At the r²SCAN level, half-Heusler ZrIrAs (F-43m) shows a magnetization M of 0.0 Bohr magnetons per atom.
Experimentally, Rb2NiO2 (I4/mmm) has a volume of 22.82 Å³/atom (diffraction). At the r²SCANh level, Rb2NiO2 (I4/mmm) shows a volume per atom of 22 Å3/atom.
At the r²SCAN level, CuPd₂La(213) (I4/mmm, tetragonal) shows a surface energy σ of 0.8 J/m².
In experiments on LaI (P63/mmc), the volume is 32.46 Å³/atom (diffraction). At the r²SCAN level, LaI (P63/mmc) shows a volume per atom of 34 Å3/atom.
According to r²SCAN+rVV10, neutral V_I in HgC₃NH₁₀I₃ (P2₁/c, monoclinic) (I-rich) has a defect formation energy of 1.8 eV.
According to r²SCAN, Fe₃Hf₂Si(0001) (P6₃/mmc, hexagonal) has a surface energy σ of 2.6 J/m².
According to r²SCAN, a neutral Te vacancy in ZnBeTe2 (P-4m2) (Te-rich) has a defect formation energy of 3.3 eV.
According to a hydrogen-like model (on r²SCAN's band mass), Naᵢ in CaBa₂O₃ (P-3m1, trigonal) (remark: a hydrogen-like estimate) has a donor level below the CBM of 0.01 eV and an energy separation between the deepest defect level and the nearest band edge of 0.01 eV.
According to r²SCAN+rVV10, AuO (C2/m, monoclinic) has an E_f of -0.1 eV per atom.
According to r²SCAN, GdLi₃P₂ (P-3m1, trigonal) (remark: the magnetic order is undecided) has a maximum magnetic moment on an individual atom of 7.01 Bohr magnetons, a spontaneous magnetization of 0.00 T and an energy change from FM to the most stable non-FM ordering of 0.0 meV per magnetic atom.
According to r²SCAN, LaIrAs (I41md) has a modulus of elasticity in shear of 36 GPa and a Young's modulus E of 97 GPa.
According to r²SCAN+D4, Bi2AlS4Br (Pm) has a calculated E_g of 2.2 eV.
According to r²SCAN, Al₃NiHf₂(01-15) (R-3m, rhombohedral) (ISPIN = 1) has a work function of 4.0 eV.
According to r²SCAN, Cu₂Sc₅ (C2/c, monoclinic) has a mass density of 4.04 g/cm³, a signed distance to the hull of all other phases (positive above) of 42 meV per atom, a cohesive energy (E_coh) of 4.12 eV per atom and a Fermi-level density of states of 0.84 per eV per atom.
Measurements on Cd2SnO4 (Pbam) find a volume of 12.51 Å³/atom (diffraction). At the r²SCAN+rVV10 level, Sr2PbO4-type dicadmium stannate shows a volume per atom of 13 Å3/atom.
According to HSE06, AlHg₂CuS₄ (I-4, tetragonal) has a calculated E_g (direct) of 1.34 eV.